Simulation summary

compound & symmetry & system & functional & ΔHf [eV per atom] & lab value \\
\hline
CrTe3 & No. 14 & - & r2SCAN+rVV10 & -0.3 & - \\
Ni2PTe2 & No. 194 & - & r2SCAN+rVV10 & -0.3 & - \\
CaTi0.75Mn0.25O3 & No. 62 & random solid solution & r2SCAN+U & -3.2 & - \\
Co0.254Ir0.746 & No. 225 & random solid solution & DFT-r2SCAN & 0.0 & - \\
Mg3VO4 & No. 13 & - & r2SCAN+U & -2.8 & - \\
Ag4(SO4)Te & No. 198 & - & DFT-r2SCAN & -0.8 & - \\
SnS0.75Te0.25 & Pnma & random alloy & r2SCAN+rVV10 & -0.4 & - \\
YbMn4Al8 & I4/mmm & - & DFT-r2SCAN & -0.3 & - \\
WO0.128S1.872 & No. 160 & random solid solution & r2SCAN+rVV10 & -1.0 & - \\
Ru0.125Zr0.875O2 & No. 14 & random solid solution & DFT-r2SCAN & -3.4 & - \\
Ba2SrGa & Cmcm & - & r2SCAN+rVV10 & -0.2 & - \\
Ag3Sn0.75Sb0.25 & Pmmn & random alloy & DFT-r2SCAN & 0.0 & - \\
PbAc2Br8 & C2/m & - & r2SCAN+rVV10 & -2.0 & - \\
Ni0.5Zn0.5TiO3 & R-3 & random alloy & r2SCAN+U & -2.6 & - \\
Dy0.5Y1.5O3 & No. 206 & random solid solution & DFT-r2SCAN & -3.9 & - \\
V9Te8 & P1 & - & DFT-r2SCAN & -0.5 & - \\
Sr4PtO6 & No. 167 & - & DFT-r2SCAN & -2.5 & - \\
Al0.378In0.622As & No. 216 & random solid solution & r2SCAN+rVV10 & -0.4 & - \\
Mg0.625Ni0.375MoO4 & No. 13 & random solid solution & r2SCAN+U & -2.2 & - \\
Y2Hf2N3 & No. 12 & - & DFT-r2SCAN & -1.7 & - \\
CsBi2CuCl8 & No. 2 & - & r2SCAN+rVV10 & -1.3 & - \\
Lu2Cr2C3 & No. 12 & - & DFT-r2SCAN & -0.4 & - \\
Rh0.267Co0.733Ga & No. 221 & random solid solution & DFT-r2SCAN & -0.3 & - \\
Ba4HfO6 & No. 167 & - & DFT-r2SCAN & -3.1 & - \\
Pt3In0.75Zn0.25 & No. 221 & random solid solution & DFT-r2SCAN & -0.4 & - \\
pyrochlore Gd2Zr2O7 & - & - & DFT-r2SCAN & -3.7 & - \\
BiGe4Te5 & Immm & - & r2SCAN+rVV10 & 0.0 & - \\
Ca0.1Sr0.9WO4 & No. 88 & random solid solution & DFT-r2SCAN & -2.9 & - \\
Ta0.25Sc0.75CoGe & No. 62 & random solid solution & DFT-r2SCAN & -0.6 & - \\
Gd0.25Lu1.75O3 & No. 206 & random solid solution & DFT-r2SCAN & -3.8 & - \\
Mn0.25Sc0.75Se & No. 225 & random solid solution & DFT-r2SCAN & -1.6 & - \\
stannite Cu2ZnSnS4 & - & - & DFT-r2SCAN & -0.6 & Cu2ZnSnS4 (I-4): formation enthalpy = -468 kJ/mol (at 298 K, by reaction calorimetry from simple sulphides) \\